Calculated properties

With PET-OMAD-S (machine-learned potential), we obtain for ordered VSi0.75Ge0.25 (R3, rhombohedral) a shear modulus (Hill average) of 75.15 GPa, a Young's modulus (Hill average) of 197.2 GPa, a highest zone-centre vibration of the computed cell of 447.2 cm⁻¹, an energy of mixing from VGe and VSi in the P213 structure of 4.398 meV/atom, a Poisson's ratio (Hill average) of 0.312 and a longitudinal speed of sound in a polycrystal of 6.958 km/s. With PET-MAD-S 1.6 (machine-learned potential), we obtain for Cd3HgSeS2Te (Cm, monoclinic) a shear modulus (Hill average) of 14.15 GPa, a Young's modulus (Hill average) of 38.65 GPa, a highest zone-centre vibration of the computed cell of 260.7 cm⁻¹, an energy of mixing from Cd3HgSe3Te and Cd3HgS3Te in the Cm structure of -0.813 meV/atom, a Poisson's ratio (Hill average) of 0.365 and a longitudinal speed of sound in a polycrystal of 3.372 km/s. With PET-OMat-S (machine-learned potential), we obtain for ZrTaWMo (Pm) a shear modulus (Hill average) of 45.45 GPa, a Young's modulus (Hill average) of 125.8 GPa, a Poisson's ratio (Hill average) of 0.383, a longitudinal speed of sound in a polycrystal of 4.323 km/s, a transverse speed of sound in a polycrystal of 1.880 km/s and an elastic Debye temperature of 242.0 K. With PET-OMAD-S (machine-learned potential), we obtain for MgZnIn (P-62m, hexagonal) a shear modulus (Hill average) of 19.24 GPa, a Young's modulus (Hill average) of 51.39 GPa, an elastic constant C11 of 84.63 GPa, an elastic constant C12 of 38.37 GPa, an elastic constant C13 of 42.53 GPa and an elastic constant C33 of 59.20 GPa. Calculations on TaZrCGe (P-6m2, hexagonal) with MACE-MPA-0 (machine-learned potential) yield a shear modulus (Hill average) of 88.45 GPa, a Young's modulus (Hill average) of 229.8 GPa, an elastic constant C11 of 304.3 GPa, an elastic constant C12 of 132.2 GPa, an elastic constant C13 of 147.1 GPa and an elastic constant C33 of 256.3 GPa. With PET-OMat-S (machine-learned potential), we obtain for LiNaGa2S4 (I-4, tetragonal) a shear modulus (Hill average) of 16.35 GPa, a Young's modulus (Hill average) of 43.13 GPa, an elastic constant C11 of 64.77 GPa, an elastic constant C12 of 26.98 GPa, an elastic constant C13 of 34.16 GPa and an elastic constant C33 of 42.38 GPa. When NiTa2O6 (tri-rutile, P42/mnm) is measured, the ordered moment is 1.93 μB (for Ni, 2 K, neutron powder diffraction). With r²SCAN, we obtain for NiTa2O6 (C2/m, monoclinic) a shear modulus (Hill average) of 53.42 GPa, a Young's modulus (Hill average) of 141.1 GPa, a largest spin moment on one atom of 1.702 μB, a Poisson's ratio (Hill average) of 0.321, a longitudinal speed of sound in a polycrystal of 5.057 km/s and a transverse speed of sound in a polycrystal of 2.598 km/s. Calculations on Sr2ThAg2S5 (C2/m, monoclinic) with MACE-MPA-0 (machine-learned potential) yield a shear modulus (Hill average) of 18.05 GPa, a Young's modulus (Hill average) of 46.90 GPa, a Poisson's ratio (Hill average) of 0.299, a longitudinal speed of sound in a polycrystal of 3.480 km/s, a transverse speed of sound in a polycrystal of 1.863 km/s and an elastic Debye temperature of 211.8 K. Calculations on RbKPdBrCl3 (Pm) with PET-MAD-S 1.6 (machine-learned potential) yield a shear modulus (Hill average) of 8.55 GPa, a Young's modulus (Hill average) of 21.23 GPa, a highest zone-centre vibration of the computed cell of 311.5 cm⁻¹, an energy of mixing from RbKPdBr4 and RbKPdCl4 in the Pmmm structure of -0.178 meV/atom, a Poisson's ratio (Hill average) of 0.242 and a longitudinal speed of sound in a polycrystal of 2.841 km/s. Calculations on VZn (P21/m, monoclinic) with PET-MAD-S 1.6 (machine-learned potential) yield a shear modulus (Hill average) of 75.36 GPa, a Young's modulus (Hill average) of 193.6 GPa, a Poisson's ratio (Hill average) of 0.284, a longitudinal speed of sound in a polycrystal of 5.883 km/s, a transverse speed of sound in a polycrystal of 3.229 km/s and an elastic Debye temperature of 451.6 K. Calculations on SnSi4Ge2C3 (Cm, monoclinic) with PET-MAD-S 1.6 (machine-learned potential) yield a shear modulus (Hill average) of 84.36 GPa, a Young's modulus (Hill average) of 208.0 GPa, a highest zone-centre vibration of the computed cell of 757.1 cm⁻¹, an energy of mixing from SnSi4Ge5 and SnSi4C5 in the Imm2 structure of 315.2 meV/atom, a Poisson's ratio (Hill average) of 0.233 and a Vickers hardness (empirical estimate) of 12.74 GPa. In the lab, TiO2 (P42/mnm) shows a longitudinal speed of sound of 9.26 km/s (Voigt-Reuss-Hill average of measured elastic constants). In the lab, TiO2 (rutile, P42/mnm) shows a shear modulus of 112.44 GPa (single crystal, 298 K, Hill average from single-crystal constants, ultrasonic pulse), a Poisson's ratio of 0.278 and a transverse speed of sound of 5400 m/s, or 5.4 km/s (average value). In the lab, TiO2 (tetragonal) shows a Young's modulus of 287 GPa (293 K, polycrystal average from single-crystal data) and a Debye temperature of 760 K (single crystal). With PET-OMAD-S (machine-learned potential), we obtain for anatase (TiO2) a shear modulus (Hill average) of 54.18 GPa, a Young's modulus (Hill average) of 148.5 GPa, a Poisson's ratio (Hill average) of 0.370, a longitudinal speed of sound in a polycrystal of 8.193 km/s, a transverse speed of sound in a polycrystal of 3.721 km/s and an elastic Debye temperature of 556.6 K. With rev-vdW-DF2, we obtain for Cd2Hg2SeTe3 (Pmm2) a shear modulus (Hill average) of 11.27 GPa, a Young's modulus (Hill average) of 30.75 GPa, a Poisson's ratio (Hill average) of 0.364, a longitudinal speed of sound in a polycrystal of 2.860 km/s, a transverse speed of sound in a polycrystal of 1.322 km/s and an elastic Debye temperature of 135.5 K. Experimentally, SnTe (Fm-3m) has a shear modulus of 20.8 GPa (isotropic average of measured elastic constants), a Young's modulus of 51.2 GPa (ultrasonic pulse echo), a C11 of 109.3 GPa (298 K), a C12 of 2.1 GPa (298 K) and a C44 of 11.72 GPa (298 K). With PET-OMAD-S (machine-learned potential), we obtain for rocksalt SnTe (Fm-3m, cubic) a shear modulus (Hill average) of 21.67 GPa, a Young's modulus (Hill average) of 55.76 GPa, an elastic constant C11 of 123.2 GPa, an elastic constant C12 of 3.70 GPa, an elastic constant C44 of 9.21 GPa and a highest zone-centre vibration of the computed cell of 77.02 cm⁻¹. With PET-OMAD-S (machine-learned potential), we obtain for Ge5SSe3Te (R3m) a shear modulus (Hill average) of 25.36 GPa, a Young's modulus (Hill average) of 63.69 GPa, an elastic constant C11 of 98.65 GPa, an elastic constant C12 of 28.47 GPa, an elastic constant C13 of 31.69 GPa and an elastic constant C33 of 42.65 GPa. With MACE-MPA-0 (machine-learned potential), we obtain for Na2CdZrO4 (I-4, tetragonal) a shear modulus (Hill average) of 17.00 GPa, a Young's modulus (Hill average) of 45.88 GPa, an elastic constant C11 of 61.33 GPa, an elastic constant C12 of 39.42 GPa, an elastic constant C13 of 48.87 GPa and an elastic constant C33 of 65.62 GPa.